DFT results

[DFT-r2SCAN] 3C-SiC: calculated minimum direct band gap = 5.04 eV [observed: smallest direct gap 6.0 eV (3C, 298 K)]
[r²SCAN+rVV10] tetragonal Ga2SbP (I-42d, tetragonal), (101) surface plane: γ_surf = 1.02 J/m2
[DFT-r2SCAN] tetragonal Zr3Bi (I-4, tetragonal): elastic shear modulus = 44 GPa, Young's modulus E = 115 GPa
[DFT-r2SCAN] Co4Ni15Ge (P4/mmm), interstitial Cl: volume occupied by a single inserted Cl atom = 21.1 Å3, net spin moment change of the simulation cell after inserting one chlorine atom = -1.29 μ_B
[GW (G0W0 from r²SCAN)] monoclinic Rb3GeSe3 (C2/c, monoclinic), start: r²SCAN: calculated E_gap = 3.53 eV
[r²SCAN+rVV10] ScNbTe5 (P21/m): interlayer sliding barrier = 3.98 meV/Å², sliding energy barrier (higher value if there are two interlayer gaps) = 3.98 meV/Å²
[DFT-r2SCAN] orthorhombic ScCoSn (Pnma, orthorhombic): crystal elongation from the Wulff construction = 1.16, flatness of the equilibrium crystal shape = 1.12, fraction of the Wulff shape covered by the predominant {hkl} family = 37 %, surface energy weighted by Wulff facet area fractions = 1.323 J/m2, formation energy of a 5 nm nanoparticle = -0.254 eV/atom, sphericity of the equilibrium crystal shape = 0.93
[DFT-r2SCAN] orthorhombic Ca2Cu3 (Cmce, orthorhombic): D_calc = 4.56 g/cm3, formation energy ΔE_cp relative to the most competing phases = 9 meV/atom, cohesion energy = 3.27 eV/atom, density of states at the Fermi level = 0.48 per eV per atom
[DFT-r2SCAN] orthorhombic CaTi2O5 (Pmmn, orthorhombic): D_calc = 3.49 g/cm3, formation energy ΔE_cp relative to the most competing phases = 24 meV/atom, cohesion energy = 6.59 eV/atom
[DFT-HSE06] triclinic Cu8Ti15SnO40 (P1, triclinic): calculated E_gap = 3.50 eV
[DFT-r2SCAN] tetragonal CaPt3As (P4/nmm, tetragonal): heat of formation = -0.80 eV/atom
[DFT-r2SCAN] tetragonal Rh5InGa4 (P4/mmm, tetragonal), (001) surface plane: γ_surf = 1.34 J/m2
[r²SCANh] CaCd7Be8O16 (I-4): volume = 10.3 A^3/atom
[DFT-HSE06] Sr3WO6 (Cc): volume = 14.3 A^3/atom
[DFT-r2SCAN] orthorhombic Ga4SnO7 (Pmn21, orthorhombic), (111) surface plane: γ_surf = 0.96 J/m2
[DFT-r2SCAN] monoclinic Sc6N5H (C2/m, monoclinic): bulk modulus B_0 = 177 GPa
[HSE06+D3] monoclinic In(TeO3)F (P21/c, monoclinic): volume = 14.2 A^3/atom [observed: volume 14.35 Å³/atom (293 K, diffraction)]
[DFT-r2SCAN] tetragonal MgInGaS4 (P4122, tetragonal): magnetic moment per atom = 0.00 μB per atom
[DFT-r2SCAN] MgTa3Os4 (I4/mmm), (116) surface: γ_surf = 2.90 J/m2
[DFT-r2SCAN] orthorhombic MgRuGa2 (Cmcm, orthorhombic): magnetic moment per atom = 0.00 μB per atom
[DFT-r2SCAN] orthorhombic CaCrO4·H2O (Pbca, orthorhombic): magnetic moment per atom = 0.00 μB per atom
[r²SCANh] BiZn8O5(BO3)2(OH)3 (C2): calculated E_gap = 2.08 eV
[r²SCAN+rVV10] rhombohedral AlGeTe (R-3m, rhombohedral), (0001) surface plane: γ_surf = 0.12 J/m2
[DFT-r2SCAN] tetragonal ScPd6Bi (P4/mmm, tetragonal): heat of formation = -0.56 eV/atom
[r²SCAN+rVV10] orthorhombic MgCuP (Pnma, orthorhombic): heat of formation = -0.51 eV/atom
[r²SCAN+rVV10] Ti5Rh6In (P-3m1): volume = 15.0 A^3/atom
[DFT-r2SCAN] trigonal Tl4V2O7 (P-3m1, trigonal): volume = 18.3 A^3/atom [observed: volume 18.17 Å³/atom (293 K, diffraction)]
[r²SCANh] triclinic Y7NiNb8O32 (P1, triclinic): heat of formation = -3.28 eV/atom
[DFT-r2SCAN] triclinic Gd2Mo4O15 (P-1, triclinic) (remark: the magnetic order is undecided): maximum magnetic moment on an individual atom = 6.88 μ_B, saturation magnetization = 0.00 T, ferromagnetic stabilization energy relative to the lowest competing magnetic order = 0.0 meV per magnetic atom
[DFT-r2SCAN] rhombohedral Mg3Ir2In2 (R-3m, rhombohedral): heat of formation = -0.37 eV/atom
[r²SCAN+U] α-quartz SiO2: heat of formation = -3.12 eV/atom [observed: formation enthalpy -910.6 kJ/mol (298.15 K, CODATA key value)]
[DFT-r2SCAN] tetragonal SrSnO3 (I4/mcm): crystal elongation from the Wulff construction = 1.054, flatness of the equilibrium crystal shape = 1, surface energy weighted by Wulff facet area fractions = 1.40 J/m2, formation energy of a 5 nm nanoparticle = -2.330 eV/atom, sphericity of the equilibrium crystal shape = 0.95